Hf3NbRh2 (P4/mmm) by WC -> density of states within about 0.2 eV of the Fermi level 0.708 states/eV per atom
In3Al2As3Bi2 (R3m) by TASK -> calculated band gap 0.0 eV
wurtzite CdSe (P63mc) by r2SCAN -> volume 29 Å³/atom; vs experiment: volume = 28.05 Å³/atom (diffraction)
Ti2SiGe (Amm2) by PBEsol -> density of states within about 0.2 eV of the Fermi level 0.379 states/eV per atom, mean Fermi velocity 2.926 10⁵ m/s, shear modulus (Hill average) 85.73 GPa, Young's modulus (Hill average) 215.2 GPa, Drude plasma energy (mean over directions) 2.625 eV, resistivity times mean free path, ρλ (mean over directions) 27.77 10⁻¹⁶ Ω m²
VFe4AlGe2 (R-3m), with the lattice vectors of VFe4AlSi2 by r2SCAN -> calculated smallest direct gap 0.477 eV
ZnInPS (R3m) by r2SCAN -> density 4.403 g/cm³, mean distance to the nearest neighbour 2.402 Å, lattice constant a 4.033 Å, lattice constant c 19.54 Å, mean distance from the In site to its 4 nearest neighbours 2.502 Å
YLu3S8 (P1) by r2SCAN -> mean electron mass 0.41 m_e
Pb4Bi (P-3m1) by PET-OMat-S (machine-learned potential) -> energy of formation 0.0 eV/atom
ScCu4In (F-43m), +2.4% [001] uniaxial strain by BLYP -> volume 16 Å³/atom
B-V2O5 (C2/c) by r²SCAN+D3(BJ) -> mean electronic relative permittivity 7.941, long-wavelength refractive index (mean over directions) 2.818; vs experiment: V2O5 (Pmmn): electronic permittivity = 4, refractive index = 2.42
KLaSe2 (P63/mmc) by SevenNet-0 (machine-learned potential) -> energy of formation -1.8 eV/atom
In4NSbPAs (Cm), +0.75% [010] uniaxial strain by PET-OMat-S+D3(BJ) (machine-learned potential) -> lowest optical phonon at the zone centre (negative if imaginary) 35.70 cm⁻¹
Y2CuIn (P4/mmm) by HSE06 -> density of states within about 0.2 eV of the Fermi level 0.449 states/eV per atom
MgIn2Te4 (I4/m) by PBEsol (remark: without LO-TO splitting) -> top optical phonon 224 cm-1
ordered Zn2SbI0.5Br0.5 (I-4), with the lattice vectors of Zn4As2IBr by HSE06 -> calculated smallest direct gap 2.102 eV
NaBC (P-6m2) by PBEsol -> elastic constant C13 4.09 GPa, elastic constant C33 221.6 GPa, elastic constant C44 47.36 GPa, Poisson's ratio (Hill average) 0.187, longitudinal speed of sound in a polycrystal 10.36 km/s, transverse speed of sound in a polycrystal 6.425 km/s
B2 AuMg, under biaxial strain of +1.5% in the (001) plane by PBEsol -> calculated band gap 0.0 eV
Pt5Ga (C2/m) by MACE-MPA-0 (machine-learned potential) -> lowest optical phonon at the zone centre (negative if imaginary) 38.56 cm⁻¹
Mg4AuCu3 (P4/mmm) by WC -> density of states within about 0.2 eV of the Fermi level 0.294 states/eV per atom
TiSn2Se6 (C2/m), under biaxial strain of -1% in the (001) plane by r²SCAN+rVV10 (remark: without LO-TO splitting) -> top optical phonon 274 cm-1
Ti2AlN (P63/mmc), +2% [1-100] uniaxial strain by r2SCAN -> lattice constant c 13.54 Å, density 4.293 g/cm³, mean distance to the nearest neighbour 2.263 Å, shortest distance from Ti to its first shell of neighbours 2.077 Å, longest distance from Ti to its first shell of neighbours 2.099 Å, mean transverse strain -0.395 %; vs experiment: unstrained Ti2AlN (P63/mmc): a = 2.999, c = 13.65 Å; unstrained Ti2AlN (hexagonal H phase, P63/mmc): density = 4.31 g/cm³ (298 K, calculated from lattice parameters)
NiAlH6 (R-3) by PET-OMat-S (machine-learned potential) (remark: without LO-TO splitting) -> top optical phonon 1941 cm-1
CsAuCl6 (R-3) by PBEsol (remark: without LO-TO splitting) -> top optical phonon 328 cm-1
Pd5Ag (P4/mmm) by optB88-vdW -> density of states within about 0.2 eV of the Fermi level 1.635 states/eV per atom
Ge2BiSbSe5 (R3m) by LDA -> energy of formation -0.2 eV/atom
ordered Mg0.5Cd0.5S0.5Se0.5 (P3m1) by LDA -> volume 25 Å³/atom
W2NbSb (P42/mmc) by r2SCAN -> energy of formation 0.2 eV/atom
AgHgInS3 (Cm) by r2SCAN -> calculated smallest direct gap 0.184 eV
Co2SnGe2 (P-3m1) by TM (remark: doubtful: the cell isn't fully relaxed) -> density of states within about 0.2 eV of the Fermi level 0.532 states/eV per atom
GeSi10C (P3m1) by AM05 -> shear modulus (Hill average) 58.44 GPa, Young's modulus (Hill average) 145.6 GPa, elastic constant C11 166.8 GPa, elastic constant C12 59.73 GPa, elastic constant C13 46.89 GPa, elastic constant C33 219.6 GPa
L12 ZnPt3, with the lattice vectors of CoPt3 by HSE06 (remark: without LO-TO splitting) -> top optical phonon 202 cm-1
InAl2NP2 (Imm2), at 4 GPa by r2SCAN -> longest distance from In to its first shell of neighbours 2.504 Å, change in volume -3.504 %